According to r²SCAN, Au₆AlSe₂ (P2₁/m) has a formation energy of -0.17 eV per atom.
At the r²SCAN level, Gd₂B₅ (P2₁/c) shows a bulk modulus of 127 GPa.
According to r²SCAN, Si₂As₂H₇ (P-1) has a bulk modulus of 4 GPa.
According to r2SCAN+rVV10, Cs₂HgSiTe₄ (C2) has a volume of 40.2 Å³ per atom.
At the r2SCAN with spin-orbit coupling level, La7BiO12 (R-3) shows a spin splitting at the valence edge in r2SCAN of 0.000 meV, a linear coefficient of the valence edge's spin splitting in r2SCAN of 0.00 eV Å, a share of Rashba's pattern in the valence edge's spins in r2SCAN of 0.00 %, a spin splitting at the conduction edge in r2SCAN of 0.000 meV and a linear coefficient of the conduction edge's spin splitting in r2SCAN of 0.00 eV Å.
According to PBEsol, the (001) surface of TiTaN3 (Cmcm) has a surface energy of 1.56 J/m².
At the r²SCAN level, Mo₃(OH)I₅ (C2/c) shows a calculated excess of a free layer's least direct gap over its band gap of 0.01 eV, a depth of a free layer's highest filled level below the vacuum's of 5.33 eV, a step in the vacuum level across a free layer of 0.00 eV, a calculated excess of a free layer's band gap over the crystal's of 0.08 eV and a net moment of a free layer of 0 μB per nm².
According to r²SCAN, BaTiF₆ (R-3m) has an electronic permittivity by r2SCAN of 2.53.
At the HSE06 level, pyrochlore Nd₂Zr₂O₇ (remark: 4f levels left out) shows a calculated least direct gap of 5.16 eV.
According to r2SCAN+U, Cr₄Sb₂O₉ (C2/c) has a calculated band gap of 2.19 eV.
At the r²SCAN level, Na₈SnO₆ (R-3) shows a volume of 12.6 Å³ per atom.
According to r²SCAN, Mo₂CoAl₃ (P6₃/mmc) has a bulk modulus of 191 GPa.
According to r²SCAN, LaCoGa (C2/m) has a volume of 20.0 Å³ per atom.
According to HSE06, SnGe₆ (R-3) has a calculated band gap of 0.42 eV.
At the r²SCAN level, UB₂ (P6/mmm) shows a shear modulus of 214 GPa and a Young's modulus of 476 GPa. In experiments on it, the shear modulus is 130 GPa and the Young's modulus is 316.3 GPa (polycrystal, resonant ultrasound).
At the r2SCAN+rVV10 level, Y₂C₂Te (I4₁/amd) shows a density of 5.56 g/cm³, an energy above competing phases of 45 meV/atom, a cohesive energy of 6.25 eV/atom and a states at Fermi level of 0.29 per eV per atom.
According to r2SCAN+U+rVV10, NiMoO₄ (P2/c) has a calculated band gap of 2.88 eV. As measured, it has a band gap of 1.7 eV (polycrystal, 295 K, optical reflectance edge).
According to r2SCAN, against HSE06's band edges, interstitial H in SiB2O5 (P212121) has a defect's donor level, below the conduction-band bottom of 4.23 eV, a defect's acceptor level, above the valence-band top of 4.62 eV, a defect's deepest level, from the nearer band edge of 4.23 eV and a formation energy of interstitial H⁺ at the valence-band top, from H2 gas of -2.35 eV.
At the r2SCANh level, Cu4Mg8Al3SiSe16 (Cmm2) shows a volume of 23.9 Å³ per atom.
According to r2SCAN+D4, Zr2N2Te (P21/m) has a net magnetic moment of 0.00 μB per atom.
At the r²SCAN level, MgAg₆In (P4/mmm) shows a formation energy of -0.09 eV per atom.
At the r²SCAN level, RbMo₂HgSb₅ (I4/mcm) shows a formation energy of 0.02 eV per atom.
According to r2SCANh, Be₇PbGe₈P₁₆ (P-4) has a density of 3.84 g/cm³.
According to HSE06, Cs₂TlBiO₃ (P2₁3) has a net magnetic moment of 0.00 μB per atom.